DFT results

Formula, Symmetry, Case, observed, Theory, Remark, Result
WMo, "C2/m, no. 12", -, -, r2SCAN meta-GGA, -, density of states N(E) averaged over approximately E_F ± 0.2 eV 0.472 states/eV per atom; intraband plasma frequency ω_p (isotropic average) 7.647 eV; directionally averaged resistivity–mean free path product 7.810 10⁻¹⁶ Ω m²
TiMoNi, "I4mm, no. 107", -, -, HSE06 hybrid DFT, -, density of states N(E) averaged over approximately E_F ± 0.2 eV 0.626 states/eV per atom; Fermi velocity averaged over the Fermi surface 3.829 10⁵ m/s
Ta2Mo3Ni, R-3m, on the lattice of Ta2V3Ni, -, mBEEF, -, density of states N(E) averaged over approximately E_F ± 0.2 eV 1.036 states/eV per atom
AuSn, "R-3m, no. 166", -, "AuSn (δ, P63/mmc): Young's modulus = 87 GPa (bulk specimen, nanoindentation), Poisson's ratio = 0.3 (bulk specimen, resonance)", DFT (PBEsol), -, density of states N(E) averaged over approximately E_F ± 0.2 eV 0.413 states/eV per atom; Fermi velocity averaged over the Fermi surface 13.53 10⁵ m/s; isotropic shear modulus μ (Hill approximation) 15.72 GPa; E_VRH 43.91 GPa; ΔE relative to P63/mmc 57.30 meV/atom; isotropic Poisson ratio (VRH) 0.397
Fe2Co, "I4/mmm, no. 139", at 16 GPa, -, HSE06 hybrid DFT, -, density of states N(E) averaged over approximately E_F ± 0.2 eV 0.235 states/eV per atom; near-E_F spin polarization -4.78 %; maximum spin magnetic moment on a single atom 3.089 Bohr magnetons
CaLi2In, "Fm-3m, no. 225", -, -, optB88-vdW, -, density of states N(E) averaged over approximately E_F ± 0.2 eV 0.676 states/eV per atom; Fermi velocity averaged over the Fermi surface 3.974 10⁵ m/s
Ca2Rh3Ni, "R-3m, no. 166", +2% uniaxial strain along [1-100], -, WC, -, density of states N(E) averaged over approximately E_F ± 0.2 eV 0.918 states/eV per atom
Mo4GaC2As, "P-6m2, no. 187", -, -, r2SCAN meta-GGA, -, density of states N(E) averaged over approximately E_F ± 0.2 eV 0.589 states/eV per atom
ZrHf3N4, I4/mmm, -, -, SG4, -, density of states N(E) averaged over approximately E_F ± 0.2 eV 0.305 states/eV per atom
Sr2HfZrP4, "P2/m, no. 10", -, -, BLYP, -, density of states N(E) averaged over approximately E_F ± 0.2 eV 0.123 states/eV per atom
L12 TiIr3, Pm-3m, +2% biaxial strain in the (111) plane, -, vdW-DF3-opt1, -, density of states N(E) averaged over approximately E_F ± 0.2 eV 0.747 states/eV per atom; Fermi velocity averaged over the Fermi surface 4.617 10⁵ m/s; total energy per atom referenced to zero strain 23.31 meV/atom; mean in-plane stress (negative in compression) 12.59 GPa
palladium, -, -, plasma energy = 5.46 eV (Drude fit by eye to infrared optical constants), rSCAN, -, density of states N(E) averaged over approximately E_F ± 0.2 eV 2.165 states/eV per atom; Fermi velocity averaged over the Fermi surface 2.925 10⁵ m/s; intraband plasma frequency ω_p (isotropic average) 7.298 eV; directionally averaged resistivity–mean free path product 4.412 10⁻¹⁶ Ω m²
TaPd2Ga, "P4/mmm, no. 123", -, -, WC, -, density of states N(E) averaged over approximately E_F ± 0.2 eV 0.632 states/eV per atom; Fermi velocity averaged over the Fermi surface 5.007 10⁵ m/s
Hf3Ni2Cu, P4/mmm, -, -, HSE06 hybrid DFT, -, density of states N(E) averaged over approximately E_F ± 0.2 eV 0.693 states/eV per atom; isotropic shear modulus μ (Hill approximation) 43.76 GPa; E_VRH 119.4 GPa; C11 216.8 GPa; C12 115.6 GPa; C13 111.4 GPa
NiAs-type titanium arsenide, "P63/mmc, no. 194", +4.5% shear strain between [11-20] and [1-100], -, DFT (PBEsol), -, density of states N(E) averaged over approximately E_F ± 0.2 eV 0.790 states/eV per atom; Fermi velocity averaged over the Fermi surface 3.013 10⁵ m/s; intraband plasma frequency ω_p (isotropic average) 3.397 eV; directionally averaged resistivity–mean free path product 13.50 10⁻¹⁶ Ω m²; total energy per atom referenced to zero strain 5.785 meV/atom; shear stress 2.430 GPa
SrAgIn2Ge, "I4mm, no. 107", -, -, HSE06 hybrid DFT, -, density of states N(E) averaged over approximately E_F ± 0.2 eV 0.205 states/eV per atom
Ta3In, "Pm-3n, no. 223", -, -, MS-PBEl, -, density of states N(E) averaged over approximately E_F ± 0.2 eV 1.445 states/eV per atom
Sc2Ni2Ge, "Immm, no. 71", +3% biaxial strain in the (010) plane, -, MS1, -, density of states N(E) averaged over approximately E_F ± 0.2 eV 0.650 states/eV per atom
CaMn2P2, "P-3m1, no. 164", -0.75% uniaxial strain along [0001], "CaMn2P2 (P-3m1): ordered moment = 4.2 μB (for Mn, give or take 0.5, at a low temperature, by neutron diffraction, on a single crystal)", r2SCAN+SOC, -, density of states N(E) averaged over approximately E_F ± 0.2 eV 0.653 states/eV per atom; maximum spin magnetic moment on a single atom 3.012 Bohr magnetons; magnitude of the largest atomic orbital magnetic moment 0.006 Bohr magnetons
Hf2LiIn, "P4/mmm, no. 123", -, -, WC, -, density of states N(E) averaged over approximately E_F ± 0.2 eV 0.456 states/eV per atom; Fermi velocity averaged over the Fermi surface 3.194 10⁵ m/s
TiV2Ru, "F-43m, no. 216", -, -, LAK, -, density of states N(E) averaged over approximately E_F ± 0.2 eV 1.249 states/eV per atom; Fermi velocity averaged over the Fermi surface 3.400 10⁵ m/s
LiIn5, "P4/mmm, no. 123", -, -, HSE06 hybrid DFT, doubtful: it relaxed to a cell whose proportions differ from the given one's by over 8%, density of states N(E) averaged over approximately E_F ± 0.2 eV 0.330 states/eV per atom
PtSi2, "Fm-3m, no. 225", -, -, r2SCAN meta-GGA, -, density of states N(E) averaged over approximately E_F ± 0.2 eV 0.223 states/eV per atom
Ir7Cu, "Fm-3m, no. 225", on the lattice of Pt7Cu, -, WC, doubtful, density of states N(E) averaged over approximately E_F ± 0.2 eV 1.465 states/eV per atom